DFT results

GaAl2N2Sb (P21, no. 4) by DFT (PBEsol) -> volume 15 Å³ per atom
Li3VS3Se (R3m, no. 160) by HSE06 hybrid DFT -> volume 27 Å³ per atom
KAgC2 (P4/mmm, no. 123) by DFT-LDA -> volume 22 Å³ per atom
NaCdIrH6 (F-43m), at 7.5 GPa by HSE06 hybrid DFT -> volume 8 Å³ per atom
Ag2Ga2GeO6 (C2/m, no. 12), at 9 GPa by DFT (PBEsol) -> volume 12 Å³ per atom
VSi2 (Cmcm, no. 63) by r2SCAN meta-GGA -> volume 13 Å³ per atom; vs lab value: VSi2 (P6422): volume 12.82 Å³/atom (diffraction)
CuInS2 (P3m1, no. 156) by WC -> volume 21 Å³ per atom; vs lab value: CuInS2 (I-42d): volume 21.20 Å³/atom (diffraction)
Ti2Mo2N3 (I4/mmm, no. 139) by r2SCAN meta-GGA -> volume 11 Å³ per atom
InGa7Se6S2 (P3m1, no. 156), +2% uniaxial strain along [11-20] by MACE-MPA-0+D3(BJ) (machine-learned potential) -> volume 25 Å³ per atom
NiTe2 (Pnnm, no. 58) by DFT-LDA -> volume 22 Å³ per atom; vs lab value: NiTe2 (P-3m1): volume 22.94 Å³/atom (diffraction)
thortveitite (Sc2Si2O7) (C2/m, no. 12), -2.4% biaxial strain in the (001) plane by MS1 -> volume 11 Å³ per atom; vs lab value: unstrained Sc2Si2O7 (C2/m): volume 11.47 Å³/atom (diffraction)
LaYV2O8 (I-4m2, no. 119), at 6 GPa by r²SCAN+SOC -> volume 14 Å³ per atom
HfTiMoPd (P4mm, no. 99) by DFT-LDA -> volume 16 Å³ per atom
HfAs2O6F2 (P-3m1, no. 164) by HSE06+D3 -> volume 15 Å³ per atom
La6IrO12 (R-3, no. 148) by r2SCAN meta-GGA -> volume 16 Å³ per atom
SrAl2Se4 (P4/nbm, no. 125) by MACE-MPA-0+D3(BJ) (machine-learned potential) -> volume 26 Å³ per atom
CdPbSe2 (C2/m, no. 12) by r2SCAN meta-GGA -> volume 26 Å³ per atom
Ba4Li3AgP4 (Imm2, no. 44) by DFT (PBEsol) -> volume 25 Å³ per atom
PdSiS4 (C2/m, no. 12) by rVV10 -> volume 19 Å³ per atom
Ta5Rh (C2/m) by HISS -> volume 17 Å³ per atom
Cd8SeTe7 (P-4m2) by DFT (PBEsol) -> volume 33 Å³ per atom
LiIr2 (Fd-3m) by MACE-MPA-0 (machine-learned potential) -> volume 16 Å³ per atom
Ba4Ta2O9 (P63/m, no. 176) by SevenNet-l3i5 (machine-learned potential) -> volume 18 Å³ per atom; vs lab value: volume 17.83 Å³/atom (diffraction)
LaYRuPd (F-43m) by rVV10 -> volume 23 Å³ per atom
In2Ga2AsSb3 (Pmm2, no. 25) by r²SCAN+D3(BJ)-ATM -> volume 30 Å³ per atom
MoPt2Ag (P4/mmm, no. 123) by EAM (force field) -> volume 16 Å³ per atom
Mg2Sn2GeO8 (C2) by SevenNet-l3i5 (machine-learned potential) -> volume 12 Å³ per atom
HfTi2O (Cmmm) by HSE06 hybrid DFT -> volume 14 Å³ per atom
Ag2B (P63/mmc, no. 194) by DFT (PBEsol) -> volume 14 Å³ per atom
Ti6Cd2Cu (Fmmm, no. 69), +0.75% uniaxial strain along [010] by PET-MAD-S 1.6 (machine-learned potential) -> volume 17 Å³ per atom
LiZrRuBi (F-43m) by DFT (PBEsol) -> volume 17 Å³ per atom
Ni6InSb (P-6m2, no. 187) by HSE06 hybrid DFT -> volume 12 Å³ per atom